Calculated properties

Q: What does GFN1-xTB (tight binding) give for Ge (space group P43212)?
A: The volume is 22.4 Å³/atom.
As measured, it has a volume of 20.45 Å³/atom (diffraction).

Q: What does PET-MAD-S 1.6 (machine-learned potential) give for TaN (space group P63mc)?
A: The volume is 12.9 Å³/atom.
Measurements on TaN (P6/mmm) find a volume of 11.28 Å³/atom (diffraction).

Task: estimate the GGA-PBEsol result for Cs6OCl4 (space group R-3c) (-0.8% uniaxial strain along [11-20]).
Answer: volume 37.2 Å³/atom
As measured, unstrained Cs6OCl4 (R-3c) has a volume of 38.18 Å³/atom (diffraction).

Task: estimate the GGA-PBEsol result for ordered Li$_{2}$Si$_{0.5}$Ge$_{0.5}$O$_{3}$ (space group Cm) (+1.2% uniaxial strain along [001]).
Answer: volume 10.3 Å³/atom

Q: What does MACE-MPA-0 (machine-learned potential) give for ordered Ta$_{0.5}$Nb$_{0.5}$MnRu$_{2}$ (space group R$\bar{3}$m)?
A: The volume is 15.0 Å³/atom.

Task: estimate the GGA-PBEsol result for ordered CuAl$_{0.5}$Ga$_{0.5}$O$_{2}$ (space group Imm2) (-0.5% biaxial strain in the (001) plane).
Answer: volume 10.4 Å³/atom

Q: What does RPBE give for NiCu2 (space group Fm-3m)?
A: The volume is 14.3 Å³/atom.

Q: What does GGA-PBE give for rock salt zirconium(III) nitride (space group Fm$\bar{3}$m)?
A: The volume is 12.1 Å³/atom.
As measured, it has a volume of 11.99 Å³/atom (diffraction).

Task: estimate the GGA-PBEsol result for ordered Ta$_{0.25}$Nb$_{0.75}$S$_{2}$ (space group P2/m).
Answer: volume 18.9 Å³/atom

Q: What does GGA-PBE give for EuTiO3 (space group Pm-3m)?
A: The volume is 12.1 Å³/atom.
As measured, EuTiO3 (Pm-3m) has a volume of 11.91 Å³/atom (diffraction).

Task: estimate the GGA-PBE result for Ta4NiC3 (space group P63/mmc).
Answer: volume 12.4 Å³/atom

Q: What does PBE+D3(BJ) give for cubic caesium lead bromide (space group Pm$\bar{3}$m) (at 2 GPa)?
A: The volume is 38.2 Å³/atom.
In experiments on CsPbBr3 (Pm-3m) at ambient pressure, the volume is 40.45 Å³/atom (diffraction).

Task: estimate the MEAM (force field) result for Co4Pd (space group Cmcm) (-1.5% uniaxial strain along [100]).
Answer: volume 11.8 Å³/atom

Q: What does rev-vdW-DF2 give for NbReS$_{4}$ (space group P$\bar{6}$m2) (at 1.5 GPa)?
A: The volume is 17.8 Å³/atom.

Task: estimate the GGA-PBE result for LuNiSi$_{3}$ (space group Cmmm).
Answer: volume 15.9 Å³/atom

Q: What does rigid-ion Morse (force field) give for ilmenite-type ZnGeO3 (space group R-3)?
A: The volume is 9.7 Å³/atom.

Q: What does PET-OMat-S+D3(BJ) (machine-learned potential) give for WMoSe4 (space group P-6m2) (+1.5% biaxial strain in the (0001) plane)?
A: The volume is 20.3 Å³/atom.

Q: What does GGA-PBEsol give for Nb$_{3}$Au (space group Pm$\bar{3}$n)?
A: The volume is 17.3 Å³/atom.
Experiment gives it a volume of 17.73 Å³/atom (diffraction).

Task: estimate the GGA-PBE result for rock-salt NbC (space group Fm-3m) (-0.8% biaxial strain in the (001) plane).
Answer: volume 11.1 Å³/atom
Experiment gives unstrained NbC (Fm-3m) a volume of 11.16 Å³/atom (diffraction).

Q: What does GGA-PBE give for marcasite ruthenium diphosphide?
A: The volume is 14.7 Å³/atom.
Experimentally, it has a volume of 14.42 Å³/atom (diffraction).

Q: What does r²SCAN give for Hf3Zr2TiN6 (space group C2/m) (+2.4% uniaxial strain along [001])?
A: The volume is 11.6 Å³/atom.

Task: estimate the PET-OMAD-S (machine-learned potential) result for ordered Ba$_{0.5}$Sr$_{0.5}$TiO$_{3}$ (space group Pm) (+0.75% uniaxial strain along [010]).
Answer: volume 12.3 Å³/atom

Task: estimate the SevenNet-0 (machine-learned potential) result for ordered Mg$_{0.5}$Zn$_{0.5}$Te (space group P3m1).
Answer: volume 32.0 Å³/atom

Q: What does WC give for KNi$_{2}$PBr (space group I4mm)?
A: The volume is 19.1 Å³/atom.